We ran PBEsol on rocksalt CNb (Fm-3m) (at 2 GPa) (remark: without LO-TO splitting) and found that its highest zone-center phonon is 549 cm-1. Experimentally, CNb (Fm-3m) at ambient pressure has a zone-centre TO phonon of 17 THz, or 567 cm⁻¹ (zone-centre optical mode, TO and LO not distinguished).
We ran EAM (force field) on Mo2TaTi (P2/m) (remark: without LO-TO splitting) and found that its highest zone-center phonon is 275 cm-1.
We ran PBE on anti-NiAs-type NNb (-1% biaxial strain in the (0001) plane) (remark: without LO-TO splitting) and found that its highest zone-center phonon is 648 cm-1.
When AlN (at 4 GPa) is calculated with PET-OMat-S (machine-learned potential) (remark: without LO-TO splitting), the highest zone-center phonon is 720 cm-1. Experimentally, AlN (F-43m) has a highest zone-centre phonon of 646 cm⁻¹ (film, infrared spectroscopic ellipsometry).
When beta-Sn (I41/amd) is calculated with GFN1-xTB (tight binding) (remark: without LO-TO splitting), the highest zone-center phonon is 207 cm-1. As measured, Sn (I41/amd) has a highest zone-centre phonon of 125.1 cm⁻¹ (beta-Sn, body-centred tetragonal, 300 K, Raman scattering).
We ran PET-OMAD-S (machine-learned potential) on ScPt2 (Fd-3m) (remark: without LO-TO splitting) and found that its highest zone-center phonon is 274 cm-1.
We ran PBEsol on chalcopyrite CuGaTe2 (I-42d) (remark: without LO-TO splitting) and found that its highest zone-center phonon is 205 cm-1.
We ran r2SCAN on AgCu2Ru (P4/mmm) (remark: without LO-TO splitting) and found that its highest zone-center phonon is 232 cm-1.